rock-salt zinc oxide [Fm3̄m, no. 225], (110) face, film thickness 4.5 Å by r2SCAN -> E_vac − EF 4.91 eV; vs experimental value: ZnO (P63mc): work function 4.45 eV (bulk, approximate)
Cs1 Hf1 Te5 U1 [Pmma, no. 51] by r2SCAN -> magnetic moment per atom 0.25 μB/atom
Se4 V1 Zr1 [P2₁, no. 4], (100) face, film thickness 11.1 Å by r2SCAN -> calculated band gap 0.00 eV
A15 Nb3Sn [Pm-3n], Ca substituting for Sn, 1 in 8 by r2SCAN -> energy of substitution 3.67 eV
La1 Ni1 Sb1 [P6₃/mmc, no. 194], Bi(Sb), 1/8 substitution by r2SCAN+SOC -> density of states within about 0.4 eV of the Fermi energy 0.511 states/eV per atom
In4Ga3PAs6 [P1], neutral In vacancy (site 1 of 4), 28-atom cell by HSE06 -> calculated maximum bandgap in the neighbourhood of the Fermi energy 0.472 eV, calculated energy gap between occupied and unoccupied states 0.000 eV
bismuth(III) sulfide [R3̄c, no. 167], (0001) face, film thickness 9.3 Å by PBEsol -> E_surf 0.39 J/m^2
Au2 Cu2 In1 Sb1 [Imm2, no. 44] by LDA -> density of states within about 0.4 eV of the Fermi energy 0.290 states/eV per atom
Cu2 Pd9 Zn1 [P4/mmm, no. 123], neutral V(Pd) (site 1 of 4), 48-atom simulation cell, with respect to the elemental phases by SOGGA (remark: doubtful: it includes the strain energy of another functional's geometry) -> formation enthalpy 1.61 eV
S1 Te1 W1, 2D slab by HSE06 -> calculated maximum bandgap in the neighbourhood of the Fermi energy 1.785 eV, calculated energy gap between occupied and unoccupied states 1.785 eV
Ba1 Mg1, (101) slab, thickness ~12 Å, La replacing the outermost Ba atoms by PBEsol -> density of states within about 0.2 eV of the Fermi energy 1.225 states/eV per atom
C2 Hf1 N2 Ti3 [P4mm, no. 99], (110) face, film thickness 4.4 Å by r2SCAN -> density of states within about 0.2 eV of the Fermi energy 0.339 states/eV per atom
ZnP2 [Pna21], Sb substituting for P (site 1 of 2), 1 in 16 by AM05 -> calculated maximum bandgap in the neighbourhood of the Fermi energy 1.114 eV, calculated energy gap between occupied and unoccupied states 1.114 eV; vs experimental value: undoped ZnP2 (black modification (type 2)): band gap 1.6 eV (single crystal, 2 K, from C exciton series, E parallel to c)
scandium oxybromide, 2D slab by LDA -> CBM depth below vacuum 4.45 eV
Ir2Pt [P-3m1] by HSE06 -> density of states within about 0.2 eV of the Fermi energy 0.849 states/eV per atom, ⟨vF⟩ 6.146 10⁵ m/s
CoNi5 [P-6m2], (11-20) surface, 6.1 Å film by PET-OMat-S (machine-learned potential) -> E_surf 2.43 J/m^2
Pt2 W1 [P6/mmm, no. 191] by r2SCAN -> average volume per atom 15.4 A^3/atom
Pt3 Yb1 [Pm3̄m, no. 221], (111) face, film thickness 4.7 Å by r2SCAN -> E_vac − EF 3.91 eV
Al1 O1 Sc3 [Pm3̄m, no. 221], neutral Al(Sc), 40-atom host supercell by r2SCAN -> mean outward relaxation of the nearest neighbours around the defect 0.011 Å, maximum host-atom displacement 0.084 Å
Mg3 S2 Se1 [Immm, no. 71] by MS-PBEl -> ΔHf -1.40 eV per atom
palladium trifluoride [P321, no. 150] by PBEsol -> average volume per atom 15.0 A^3/atom; vs experimental value: volume 13.03 Å³/atom (diffraction)
Ir3 Ru1 [P6̄m2, no. 187], Pt(Ir) (next to 12 Ir), 1/27 substitution by r2SCAN+SOC -> energy of substitution 0.21 eV
Al1 Co2 Cu2 [I4/mmm, no. 139], (101) face, film thickness 8.2 Å by HSE06 (remark: doubtful: the cells may be in different spin or electronic states, so their differences needn't come from the stated change) -> magnetic moment per atom 0.68 μB/atom
Ir1 Ni3 Se8 [P3̄m1, no. 164] by r2SCAN+D3(BJ) -> unit cell dimension a 7.173 Å, lattice parameter c 4.980 Å, ρ 7.483 g/cm3, mean nearest-neighbor separation 2.393 Å, mean interlayer distance 4.980 Å
cesium hexafluoroplatinate(IV) [P3̄m1, no. 164], (112̄0) face, film thickness 9.3 Å by LDA -> ionization potential 6.25 eV
Nb6 Ru7 Ta1 [C2/m, no. 12] by PBEsol -> average volume per atom 15.5 A^3/atom
hcp Au [P63/mmc], (11-20) surface, 4.3 Å film by r2SCAN -> E_surf 1.10 J/m^2; vs experimental value: Au (fcc, Fm-3m): mean surface energy 1.4 J/m² (solid surface tension)
Co4 Ni5 Pt4 Rh1 [Pm, no. 6] by r2SCAN (remark: doubtful: it includes the strain energy of another functional's geometry) -> ΔHf 0.01 eV per atom
Ge1 Hg1 Sb2 [I4̄2d, no. 122], Al(Ge), 1/10 substitution by BEEF-vdW -> energy of substitution -0.28 eV
Hg4 Pd1 Zr3 [I4/mmm, no. 139] by HSE06 (remark: doubtful: it includes the strain energy of another functional's geometry) -> ΔHf -0.22 eV per atom
Al3 Cu2 [P3̄m1, no. 164], Cd(Al) (11-fold site), 1/18 substitution by TASK -> density of states within about 0.4 eV of the Fermi energy 0.210 states/eV per atom
O6 Sc1 Sr2 Ti1 [C2/m, no. 12], neutral Sc(Sr), 30-atom host supercell by HSE06 -> density of states within about 0.4 eV of the Fermi energy 0.080 states/eV per atom, degree of spin polarisation around EF -51.84 %, net spin magnetization integrated over the cell 2 μB, highest spin moment of any atom 0.582 μB